| Compound | Space group | Method | Formation energy from the elements [eV atom⁻¹] | lab value |
|---|---|---|---|---|
| DyMn2Si2 | I4/mmm, #139 | r2SCAN meta-GGA | -0.6 | - |
| NdPd3H4 | Cmm2, #35 | r²SCAN+rVV10 | -0.5 | - |
| RhIn3 | P42/mnm, #136 | r2SCAN meta-GGA | -0.4 | - |
| KBiSe2 | P63/mmc, #194 | r²SCAN+rVV10 | -0.9 | - |
| Th2NiC2 | I4/mmm, #139 | r2SCAN meta-GGA | -0.5 | - |
| PdGaF7 | C2221 | r²SCAN+rVV10 | -2.0 | - |
| Heusler Co2FeGe | Fm-3m | revTPSS | -0.3 | formation enthalpy -46.39 kJ/mol, or -0.1202 eV/atom (powder, 298 K, high-temperature direct synthesis calorimetry) |
| BNO4 | P212121, #19 | r²SCAN+rVV10 | -1.2 | - |
| LaBi2ScO6 | Pc, #7 | r²SCAN+rVV10 | -2.5 | - |
| (AsF3)(BF3) | P21 | r²SCAN+rVV10 | -2.6 | - |
| V2MoO7 | Cm, #8 | r²SCAN+U+rVV10 | -2.1 | - |
| NbMn3Os2 | C2/m | r2SCAN meta-GGA | 0.0 | - |